Computed values

tetragonal Ag1 Hf4 Pt1 (space group P4/mmm, no. 123)
functional: HSE06 hybrid DFT
remark: without LO-TO splitting
highest phonon wavenumber at q = 0 (without LO–TO splitting): 176 cm^-1

tetragonal Au3 V1 (space group I4/mmm, no. 139)
functional: PBEsol+SOC
remark: not the ground state
net magnetic moment μ: 0.6 μ_B/atom

orthorhombic B1 Pt2 (space group Pnnm, no. 58)
functional: MACE-MPA-0 (machine-learned potential)
highest Γ-point phonon frequency of the simulation cell: 605.3 cm^-1

tetragonal Co1 In2 Sc3 (space group P4/mmm, no. 123), -2.4% isotropic strain within the (110) plane
functional: DFT-LDA
net magnetic moment μ: 0.0 μ_B/atom

cubic O1 Ta1 (space group Fm-3m, no. 225)
functional: r2SCAN meta-GGA
mean density of states in a window of roughly ±0.2 eV centred on E_F: 0.606 states/eV per atom
mean magnitude of the group velocity on the Fermi surface: 8.321 10⁵ m/s

orthorhombic Al3 As2 Ga2 Sb3 (space group Imm2, no. 44)
functional: DFT (PBEsol)
lowest Γ-point phonon frequency excluding acoustic modes (imaginary reported as negative): 50.54 cm^-1

rhombohedral Ca1 Mg1 Se2 (space group R-3m, no. 166)
functional: PET-MAD-S 1.6 (machine-learned potential)
lowest Γ-point phonon frequency excluding acoustic modes (imaginary reported as negative): 120.1 cm^-1

Sc2GaZr3N6 (space group C2/m)
functional: rSCAN
remark: doubtful: it includes the strain energy of another functional's geometry
formation energy referenced to the P4/mmm phases of ScZrN2 and GaZrN2: 17.71 meV atom⁻¹

orthorhombic Pd3 Sn1 (space group Pmmn, no. 59), in the Ag3Sn lattice
functional: rev-vdW-DF2
mean density of states in a window of roughly ±0.2 eV centred on E_F: 0.448 states/eV per atom

MgCd5S4TeSe (space group Cm)
functional: SevenNet-0 (machine-learned potential)
modulus of rigidity (Hill average): 14.17 GPa
Young's modulus E in the Hill approximation: 38.55 GPa
highest Γ-point phonon frequency of the simulation cell: 292.2 cm^-1
formation energy referenced to the Cm phases of MgCd5S4Te2 and MgCd5S4Se2: 3.497 meV atom⁻¹
Poisson's ratio (Voigt–Reuss–Hill average): 0.360
longitudinal wave speed c_L in a polycrystal: 3.764 km s⁻¹

SnPbSeTe (space group P63mc)
functional: rVV10
remark: without LO-TO splitting
highest phonon wavenumber at q = 0 (without LO–TO splitting): 175 cm^-1

trigonal Mg3 S2 Se4 Sn3 (space group P-3m1, no. 164)
functional: r2SCAN+rVV10
mean density of states in a window of roughly ±0.4 eV centred on E_F: 0.100 states/eV per atom

φ-AgIn2 (space group I4/mcm, no. 140)
functional: DFT (PBEsol)
lowest Γ-point phonon frequency excluding acoustic modes (imaginary reported as negative): 51.71 cm^-1

Rb2TeSOF4 (space group Cm)
functional: r2SCAN meta-GGA
lowest Γ-point phonon frequency excluding acoustic modes (imaginary reported as negative): 51.70 cm^-1
average ε_∞: 2.497
isotropically averaged refractive index n(λ → ∞): 1.580

orthorhombic As1 B1 Ga1 Sb1 (space group Pmm2, no. 25)
functional: DFT-LDA
volume per atom: 20 Å^3/atom

monoclinic Ag3 Bi1 Cd2 O6 (space group C2/m, no. 12), -2% isotropic strain within the (010) plane
functional: DFT-LDA
mean density of states in a window of roughly ±0.4 eV centred on E_F: 0.241 states/eV per atom
total energy per atom referenced to zero strain: 8.266 meV atom⁻¹
average of the two in-plane principal stresses (tension taken as positive): -4.388 GPa

tetragonal Al1 Li1 Mg2 Te4 (space group I-42m, no. 121), external pressure of 1.5 GPa
functional: HSE06 hybrid DFT
calculated electronic band gap: 3.2 eV

tetragonal Co2 P2 Y1 (space group I4/mmm, no. 139)
functional: r2SCAN meta-GGA
lowest Γ-point phonon frequency excluding acoustic modes (imaginary reported as negative): 164.7 cm^-1

SrPbTeO6 (space group P312)
functional: DFT (PBEsol)
volume per atom: 15 Å^3/atom

tetragonal Ag1 Al2 As1 Se2 (space group I-4m2, no. 119)
functional: MS0
hole effective mass (harmonic mean over directions): 0.421 m0

BaLu2As2 (space group I4/mmm)
functional: HSE06 hybrid DFT
bulk elastic modulus: 37 GPa

SrTaP2O8 (space group C2/m)
functional: r2SCAN meta-GGA
remark: without LO-TO splitting
highest phonon wavenumber at q = 0 (without LO–TO splitting): 1202 cm^-1

Ba3In2As3P (space group C2), at 1 GPa
functional: DFT (PBEsol)
volume per atom: 30 Å^3/atom

cubic F6 Ge1 Mg1 (space group Fm-3m, no. 225), in the MgTiF6 lattice
functional: evGW@r2SCAN
calculated direct band gap: 12.14 eV

rhombohedral ordered Mg0.5Zn0.5Te (space group R3m, no. 160), +1.5% isotropic strain within the (0001) plane
functional: DFT-LDA
calculated electronic band gap: 1.0 eV

monoclinic Br3 In1 Sn1 (space group C2/m, no. 12)
functional: DFT (PBEsol)
formation enthalpy: -0.8 eV atom⁻¹

rhombohedral Bi1 Na1 Te2 (space group R-3m, no. 166)
functional: r2SCAN meta-GGA
lowest Γ-point phonon frequency excluding acoustic modes (imaginary reported as negative): 61.69 cm^-1
average ε_∞: 11.85
isotropically averaged refractive index n(λ → ∞): 3.443

In2Al3P4As (space group R3m)
functional: r2SCAN+rVV10
formation enthalpy: -0.5 eV atom⁻¹

tetragonal Cu2 Fe1 Zn4 (space group I4/mmm, no. 139)
functional: optB86b-vdW
mean density of states in a window of roughly ±0.2 eV centred on E_F: 0.618 states/eV per atom
spin polarization ratio near the Fermi energy: -39.75 %
maximum local spin moment: 2.133 μB

tetragonal Ba1 Eu4 Na1 (space group P4/mmm, no. 123)
functional: r2SCAN meta-GGA
elastic stiffness constant C13: 9.23 GPa
elastic stiffness constant C33: 16.40 GPa
elastic stiffness constant C44: 10.67 GPa
maximum local spin moment: 7.673 μB
Poisson's ratio (Voigt–Reuss–Hill average): 0.247
longitudinal wave speed c_L in a polycrystal: 2.123 km s⁻¹

hexagonal C2 Ga1 Si1 V4 (space group P-6m2, no. 187)
functional: r2SCAN+SOC
mean density of states in a window of roughly ±0.2 eV centred on E_F: 0.487 states/eV per atom

alpha-quartz SiO2, uniaxial [0001] strain of +1%
functional: r2SCAN meta-GGA
volume per atom: 13 Å^3/atom
observed: unstrained SiO2 (P3121): volume 12.58 Å³/atom (diffraction)